First-principles data

Q: What does OFR2 give for Cs2FeSe2O6 in #166?
A: The maximum local spin moment is 3.586 Bohr magnetons.

Task: estimate the r²SCAN result for Co4CuIn in F-43m.
Answer: atomic volume 13 Å³ per atom

Q: What does HSE06 give for Chevrel-phase Mo3Te4 (-1.6% isotropic strain within the (11-20) plane)?
A: The theoretical energy band gap is 0.0 eV.
Experimentally, unstrained Mo3Te4 (hR15, R-3) has a band gap of 0 eV (a metal, no gap).

Task: estimate the r2SCAN+D3(BJ) result for TiSTe in #156 (ε_biax = +3.6% in the (0001) plane, all other strains zero).
Answer: elastic strain energy 23.27 meV atom⁻¹ and average in-plane stress (tensile positive) 4.306 GPa

Q: What does MS-PBEl give for SnHf2SSe5 in Cm?
A: The mh* (harmonic average over directions) is 0.550 m0.

Task: estimate the CAM-B3LYP result for MgZn4S3Se2 in #160.
Answer: theoretical smallest valence-to-conduction band gap at the same k-point 5.183 eV

Task: estimate the HSE06 result for In3Al2Sb3As2 in #8.
Answer: atomic volume 30 Å³ per atom

Q: What does r2SCAN+D3(BJ) give for C28H22O2S4 in #14?
A: The atomic volume is 11 Å³ per atom.
Measurements on it find a volume of 10.96 Å³/atom (173 K, diffraction).